Formula & Symmetry & System & Method & Remark & Ionization potential (IP) [eV] & observed \\
\hline
Ba₅Bi₂O₂ & C2/m & (010) slab, film thickness 11.1 Å & DFT-PBEsol & - & 2.3 & - \\
InAlAsSb & R3m & (112̄0) slab, film thickness 4.3 Å & DFT-PBEsol & - & 5.2 & - \\
Ag2TlAsS4 & I222 & (010) surface, 13.6 Å film & DFT-PBEsol & doubtful: the cells may differ in a second way, such as a distortion that only some of them made, so their differences needn't come from the stated change & 5.2 & - \\
AsP₃ & Pm & 2D sheet, layer number N = 1 & SCAN+rVV10 & doubtful & 6.0 & - \\
CaTaNO₂ & I4/mcm & (100) slab, film thickness 8.1 Å & HSEsol & - & 5.9 & - \\
LiC₂HO₂ & P1̄ & (010) slab, film thickness 4.7 Å & DFT-PBEsol & - & 6.2 & - \\
ZrS2 & P21/m & (100) surface, 14.4 Å film & DFT-HSE06 & - & 6.6 & ZrS2 (P-3m1): ionisation energy = 6.9 eV (single crystal, (001) face, photoemission threshold) \\
BaBi2O4 & R-3m & sheet, 1 layer & r2SCAN+D3(BJ) & - & 4.7 & - \\
W4MoS6Te4 & Cm & sheet, 1 layer & rVV10 & doubtful & 5.0 & - \\
HfZrSnSe6 & R3 & sheet, 2 layers & HSE06+D3 & - & 6.4 & - \\
aragonite CaCO3 & Pnma & (001) surface, 7.9 Å film & HISS & - & 6.9 & - \\
Pb₃SnO₆ & R3̄ & (112̄0) slab, film thickness 5.9 Å & DFT-PBEsol & - & 5.0 & - \\
GaAl₂AsSb₂ & I4̄m2 & (100) slab, film thickness 4.2 Å & DFT-HSE06 & - & 5.4 & - \\
Ba2GeO2S2 & P21/m & (010) surface, 9.2 Å film & DFT-r2SCAN & - & 5.9 & - \\
ZrSHBr & R3m & 2D sheet, layer number N = 1 & HSE06+D3(BJ) & doubtful & 7.3 & - \\
Na₃ScF₆ & P2₁/c & (001) slab, film thickness 12.2 Å & r2SCAN+D3(BJ) & - & 7.9 & - \\